Formula & Symmetry & Functional & Remark & Result & measured \\
\hline
zinc monosulfide & P6_222, hexagonal & HSE06+D3 & - & calculated least direct gap 3.09 eV; density 4.68 g/cm³; energy above competing phases 157 meV/atom & ZnS (cubic, F-43m): band gap 3.8 eV (single crystal); ZnS (wurtzite, P63mc): density 4 g/cm³ (293 to 298 K) \\
trilithium tantalate & P2/c, monoclinic & DFT-HSE06 & - & calculated least direct gap 6.39 eV; density 5.92 g/cm³; energy above competing phases -20 meV/atom & Li3TaO4 (alloy, Fm-3m): smallest direct gap 4.95 eV (diffuse reflectance) \\
Cd2OTe & I-42d, tetragonal & HSE06+D3 & - & calculated least direct gap 0.74 eV; calculated band gap with spin-orbit coupling 0.52 eV; density 6.68 g/cm³; energy above competing phases 113 meV/atom & - \\
Na2Zn2O3 & P2_1/c, monoclinic & DFT-HSE06 & - & calculated least direct gap 2.70 eV; density 4.15 g/cm³; energy above competing phases 5 meV/atom & - \\
skippenite (Bi2TeSe2) & R-3m & HSE06+D3 & - & calculated least direct gap 1.04 eV; density 8.07 g/cm³; energy above competing phases 39 meV/atom & density 7.94 g/cm³ (tetradymite structure, from X-ray cell); Bi2TeSe2 (alloy, R-3m): band gap 0.25 eV (ARPES at 10-80 K) \\
Ca2InPN4 & Pmn2_1, orthorhombic & DFT-HSE06 & - & calculated least direct gap 2.17 eV; density 4.11 g/cm³; energy above competing phases 165 meV/atom & - \\
Hg2CdS3 & Cc, monoclinic & DFT-HSE06 & - & calculated least direct gap 0.95 eV; calculated band gap with spin-orbit coupling 0.94 eV & - \\
ZrSnF6 & Cmme, orthorhombic & DFT-HSE06 & - & calculated least direct gap 5.34 eV & - \\
Ca2Sn3O8 & C2/m, monoclinic & DFT-HSE06 & - & calculated least direct gap 4.59 eV; calculated band gap with spin-orbit coupling 4.32 eV & - \\
praseodymium oxytelluride & I4/mmm, tetragonal & DFT-HSE06 & 4f levels left out & calculated least direct gap 2.97 eV; calculated band gap with spin-orbit coupling 2.23 eV & optical gap 2.6 eV (roughly, at an unstated temperature, from a diffuse-reflectance Tauc plot, on a powder) \\
Cd2SeS & P3m1, trigonal & DFT-HSE06 & - & calculated least direct gap 1.69 eV; calculated band gap with spin-orbit coupling 1.57 eV; density 5.13 g/cm³; energy above competing phases 8 meV/atom & - \\
Be2TeSe & P-4m2 & DFT-HSE06 & - & calculated least direct gap 2.60 eV & - \\
silver(I) sulfite & P2_1/c, monoclinic & DFT-r2SCAN & - & calculated least direct gap 2.58 eV & optical gap 3.31 eV (powder, UV-vis diffuse reflectance) \\
MgSn(BO3)2 & R-3 & DFT-HSE06 & - & calculated least direct gap 6.00 eV; density 4.51 g/cm³; energy above competing phases -6 meV/atom & - \\
AgCuAl2S4 & I-42m, tetragonal & DFT-HSE06 & - & calculated least direct gap 2.60 eV; density 3.68 g/cm³; energy above competing phases 38 meV/atom & - \\
TiV2O6 & P4_2/mnm, tetragonal & r2SCAN+U & - & calculated least direct gap 0.78 eV & - \\
K3BAs2 & C2/c, monoclinic & DFT-HSE06 & - & calculated least direct gap 2.40 eV & - \\
CdAlBiTe & Pca2_1, orthorhombic & DFT-HSE06 & - & calculated least direct gap 0.92 eV & - \\
CdGa4As4S & I-4, tetragonal & r2SCAN+rVV10 & - & calculated least direct gap 0.91 eV & - \\
Ag2HgSiTe2Se2 & C2 & HSEsol & - & calculated least direct gap 0.83 eV; calculated band gap with spin-orbit coupling 0.67 eV; density 6.47 g/cm³; energy above competing phases 56 meV/atom & - \\
tetradymite-type Bi2Te2Se & R-3m & DFT-HSE06 & - & calculated least direct gap 0.76 eV & band gap 0.3 eV (n-type) \\
Tl2Ag2HfTe4 & C222, orthorhombic & DFT-HSE06 & - & calculated least direct gap 2.12 eV; density 7.10 g/cm³; energy above competing phases 21 meV/atom & - \\
K2NaAs & P6_3/mmc, hexagonal & DFT-r2SCAN & - & calculated least direct gap 0.64 eV & - \\
Ag2HgSiSe4 & I-42m & DFT-HSE06 & - & calculated least direct gap 0.99 eV & - \\